r2SCAN gives Fe2RuAl6 [C222] a maximum local magnetic moment of 1.57 Bohr magnetons, a net magnetization of 0.00 T, a modulus of the electron spin polarization P(EF) of 0.0 % and a FM stabilisation energy against the most favourable competing order of -52 meV per magnetic atom.
r2SCAN gives CrCs2Te2 [No. 132] (remark: the magnetic order is undecided) a maximum local magnetic moment of 3.74 Bohr magnetons, a net magnetization of 0.21 T, a modulus of the electron spin polarization P(EF) of 100 % and a FM stabilisation energy against the most favourable competing order of 2 meV per magnetic atom.
r2SCAN gives FeMnBa2O6 [No. 166] a maximum local magnetic moment of 3.82 Bohr magnetons, a net magnetization of 0.00 T and a FM stabilisation energy against the most favourable competing order of -30 meV per magnetic atom.
PBE gives TiCr2O6 [No. 70] a maximum local magnetic moment of 1.69 Bohr magnetons, a net magnetization of 0.47 T, a modulus of the electron spin polarization P(EF) of 100 % and a FM stabilisation energy against the most favourable competing order of 50 meV per magnetic atom.
r2SCAN gives Ir2EuSi2 [No. 139] (remark: the magnetic order is undecided) a maximum local magnetic moment of 6.68 Bohr magnetons, a net magnetization of 0.00 T, a modulus of the electron spin polarization P(EF) of 0.0 % and a FM stabilisation energy against the most favourable competing order of -2 meV per magnetic atom.
In the lab, FeO(OH) (Pnma) shows an ordered moment of 3.64 μB (for Fe, 64.8 K, neutron powder diffraction). In the lab, FeO(OH) (goethite, Pnma) shows a saturation magnetisation of 0.0025 T (weak parasitic ferromagnetism, approximate). r2SCAN+U+rVV10 predicts that ε-iron oxyhydroxide has a maximum local magnetic moment of 3.91 Bohr magnetons, a net magnetization of 0.00 T and a FM stabilisation energy against the most favourable competing order of -196 meV per magnetic atom.
r2SCAN predicts that NiMnBaAs2 [No. 129] has a maximum local magnetic moment of 3.92 Bohr magnetons, a net magnetization of 0.00 T, a modulus of the electron spin polarization P(EF) of 0.0 % and a FM stabilisation energy against the most favourable competing order of -437 meV per magnetic atom.
r2SCAN+rVV10 predicts that chromium(III) arsenite [No. 163] has a maximum local magnetic moment of 2.32 Bohr magnetons, a net magnetization of 0.00 T and a FM stabilisation energy against the most favourable competing order of -144 meV per magnetic atom.
r2SCAN predicts that WTiO4 [No. 14] has a maximum local magnetic moment of 0.54 Bohr magnetons, a net magnetization of 0.00 T, a modulus of the electron spin polarization P(EF) of 0.0 % and a FM stabilisation energy against the most favourable competing order of -11 meV per magnetic atom.
r2SCAN predicts that BeFeN2 [Pna21] has a maximum local magnetic moment of 2.32 Bohr magnetons, a net magnetization of 0.00 T, a modulus of the electron spin polarization P(EF) of 0.0 % and a FM stabilisation energy against the most favourable competing order of -360 meV per magnetic atom.
r2SCAN+U gives Mn5SrO6 [No. 5] a maximum local magnetic moment of 4.00 Bohr magnetons, a net magnetization of 0.00 T and a FM stabilisation energy against the most favourable competing order of -139 meV per magnetic atom.
r2SCAN+U predicts that Sr2MnTeO6 [I4/m] has a maximum local magnetic moment of 4.18 Bohr magnetons, a net magnetization of 0.00 T and a FM stabilisation energy against the most favourable competing order of -33 meV per magnetic atom.
r2SCAN predicts that FeAg2GeSe4 [No. 7] has a maximum local magnetic moment of 3.30 Bohr magnetons, a net magnetization of 0.00 T and a FM stabilisation energy against the most favourable competing order of -9 meV per magnetic atom.
When FeCa2O3Cl (P4/nmm) is measured, the ordered moment is 3.89 μB (for Fe, 4 K, neutron powder diffraction). r2SCAN predicts that FeCa2O3Cl [No. 129] has a maximum local magnetic moment of 3.60 Bohr magnetons, a net magnetization of 0.00 T and a FM stabilisation energy against the most favourable competing order of -283 meV per magnetic atom.
r2SCAN predicts that Cs2LiMnC6N6 [No. 225] has a maximum local magnetic moment of 1.63 Bohr magnetons, a net magnetization of 0.00 T and a FM stabilisation energy against the most favourable competing order of -2 meV per magnetic atom.
r2SCAN gives Ba2TiReO6 [R-3m] a maximum local magnetic moment of 1.18 Bohr magnetons, a net magnetization of 0.00 T, a modulus of the electron spin polarization P(EF) of 0.0 % and a FM stabilisation energy against the most favourable competing order of -49.4 meV per magnetic atom.
r2SCAN+U predicts that MoLi2O2 [No. 71] has a maximum local magnetic moment of 2.05 Bohr magnetons and a net magnetization of 0.00 T.
r2SCAN+rVV10 gives PuK3Rb2Cl8 [No. 12] (remark: the magnetic order is undecided) a maximum local magnetic moment of 4.71 Bohr magnetons, a net magnetization of 0.12 T and a FM stabilisation energy against the most favourable competing order of 0.0 meV per magnetic atom.
r2SCAN predicts that SnMnLi3P3 [No. 59] has a maximum local magnetic moment of 3.80 Bohr magnetons, a net magnetization of 0.00 T and a FM stabilisation energy against the most favourable competing order of -554.7 meV per magnetic atom.
r2SCAN+U predicts that UPuCl8 [I-4] has a maximum local magnetic moment of 3.96 Bohr magnetons, a net magnetization of 0.27 T and a FM stabilisation energy against the most favourable competing order of 2 meV per magnetic atom.
In the lab, ScCrO3 (Pnma) shows an ordered moment of 2.7 μB (for Cr, at 1.5 K, by neutron diffraction, on a powder). r2SCAN gives orthorhombic perovskite scandium chromite a maximum local magnetic moment of 2.32 Bohr magnetons, a net magnetization of 0.00 T and a FM stabilisation energy against the most favourable competing order of -22 meV per magnetic atom.
Experimentally, NaCrS2 (R-3m) has an ordered moment of 2.48 μB (for Cr, powder neutron diffraction). r2SCAN predicts that O3-type sodium chromium disulfide has a maximum local magnetic moment of 2.82 Bohr magnetons, a net magnetization of 0.49 T and a FM stabilisation energy against the most favourable competing order of 0.0 meV per magnetic atom.
r2SCAN+rVV10 gives MnLa2O4 [No. 139] (remark: the magnetic order is undecided) a maximum local magnetic moment of 3.67 Bohr magnetons, a net magnetization of 0.55 T, a modulus of the electron spin polarization P(EF) of 29 % and a FM stabilisation energy against the most favourable competing order of 1 meV per magnetic atom.
r2SCAN predicts that NiNaK2F6 [No. 139] has a maximum local magnetic moment of 0.84 Bohr magnetons, a net magnetization of 0.09 T and a FM stabilisation energy against the most favourable competing order of 1 meV per magnetic atom.